{"formula": "Sc₆FeAs₂", "sg": "P6̄2m", "xc": "r2SCAN", "largest local moment [μ_B]": 2.25, "volume magnetization μ0M [T]": 0.04, "magnitude of the spin polarization at the Fermi level [%]": 38, "ferromagnetic stabilization energy relative to the lowest competing magnetic order [meV per magnetic atom]": 9}
{"formula": "Fe₃H₉S₂O₁₅", "sg": "P1", "xc": "r2SCAN+U+rVV10", "largest local moment [μ_B]": 4.01, "volume magnetization μ0M [T]": 0.00, "ferromagnetic stabilization energy relative to the lowest competing magnetic order [meV per magnetic atom]": -86.4}
{"formula": "Co₃GaSn₂", "sg": "P6/mmm", "xc": "r2SCAN", "largest local moment [μ_B]": 1.18, "volume magnetization μ0M [T]": 0.00, "magnitude of the spin polarization at the Fermi level [%]": 0.00, "ferromagnetic stabilization energy relative to the lowest competing magnetic order [meV per magnetic atom]": -28}
{"formula": "TiTaSi", "sg": "I4/mmm", "xc": "r2SCAN", "largest local moment [μ_B]": 0.33, "volume magnetization μ0M [T]": 0.00, "magnitude of the spin polarization at the Fermi level [%]": 0.00, "ferromagnetic stabilization energy relative to the lowest competing magnetic order [meV per magnetic atom]": -8}
{"formula": "HfVO₄", "sg": "C2/m", "xc": "r2SCAN", "remark": "the magnetic order is undecided", "largest local moment [μ_B]": 0.72, "volume magnetization μ0M [T]": 0.00, "ferromagnetic stabilization energy relative to the lowest competing magnetic order [meV per magnetic atom]": 0.0}
{"formula": "Co3ZnN", "sg": "Pm-3m", "xc": "r2SCAN", "largest local moment [μ_B]": 1.18, "volume magnetization μ0M [T]": 0.81, "magnitude of the spin polarization at the Fermi level [%]": 35, "ferromagnetic stabilization energy relative to the lowest competing magnetic order [meV per magnetic atom]": 42}
{"formula": "quadruple perovskite calcium copper titanate", "xc": "r2SCAN", "largest local moment [μ_B]": 0.64, "volume magnetization μ0M [T]": 0.00, "ferromagnetic stabilization energy relative to the lowest competing magnetic order [meV per magnetic atom]": -6, "lab value": "ordered moment 1 μB (perovskite-like, powder, for Cu, neutron diffraction)"}
{"formula": "TaFeB₃", "sg": "Cmcm", "xc": "r2SCAN", "largest local moment [μ_B]": 1.70, "volume magnetization μ0M [T]": 0.00, "magnitude of the spin polarization at the Fermi level [%]": 0.00, "ferromagnetic stabilization energy relative to the lowest competing magnetic order [meV per magnetic atom]": -61}
{"formula": "GdGaSn₂", "sg": "Cmcm", "xc": "r2SCAN", "largest local moment [μ_B]": 7.17, "volume magnetization μ0M [T]": 0.00, "magnitude of the spin polarization at the Fermi level [%]": 0.00, "ferromagnetic stabilization energy relative to the lowest competing magnetic order [meV per magnetic atom]": -18}
{"formula": "V₈Ga", "sg": "R3̄", "xc": "r2SCAN", "largest local moment [μ_B]": 0.94, "volume magnetization μ0M [T]": 0.18, "magnitude of the spin polarization at the Fermi level [%]": 10}
{"formula": "Fe2Co13", "sg": "P-1", "xc": "r2SCAN", "largest local moment [μ_B]": 2.91, "volume magnetization μ0M [T]": 2.08, "magnitude of the spin polarization at the Fermi level [%]": 61, "ferromagnetic stabilization energy relative to the lowest competing magnetic order [meV per magnetic atom]": 81.2}
{"formula": "double perovskite Sr₂InOsO₆", "xc": "r2SCAN", "largest local moment [μ_B]": 1.38, "volume magnetization μ0M [T]": 0.00, "ferromagnetic stabilization energy relative to the lowest competing magnetic order [meV per magnetic atom]": -16, "lab value": "ordered moment 1.77 μB (for Os, by neutron diffraction)"}
{"formula": "CoBe", "sg": "Pm-3m", "xc": "r2SCAN", "remark": "the magnetic order is undecided", "largest local moment [μ_B]": 0.51, "volume magnetization μ0M [T]": 0.31, "magnitude of the spin polarization at the Fermi level [%]": 64, "ferromagnetic stabilization energy relative to the lowest competing magnetic order [meV per magnetic atom]": 3}
{"formula": "Eu₃GeO", "sg": "Imma", "xc": "r2SCAN", "largest local moment [μ_B]": 6.67, "volume magnetization μ0M [T]": 2.06, "magnitude of the spin polarization at the Fermi level [%]": 100, "ferromagnetic stabilization energy relative to the lowest competing magnetic order [meV per magnetic atom]": 22}
{"formula": "FeO (iron(II) oxide)", "sg": "Immm", "xc": "r2SCAN+U", "remark": "the magnetic order is undecided", "largest local moment [μ_B]": 3.45, "volume magnetization μ0M [T]": 0.00, "lab value": "FeO (Fm-3m): ordered moment 4.03 μB (for Fe, for the composition Fe₀.₉₉O, at 8 K, by neutron diffraction, on a powder)"}
{"formula": "Tb₂FeGa₆", "sg": "Fm3̄m", "xc": "r2SCAN", "remark": "4f moments left out", "largest local moment [μ_B]": 2.38, "volume magnetization μ0M [T]": 0.16, "magnitude of the spin polarization at the Fermi level [%]": 27, "ferromagnetic stabilization energy relative to the lowest competing magnetic order [meV per magnetic atom]": 17}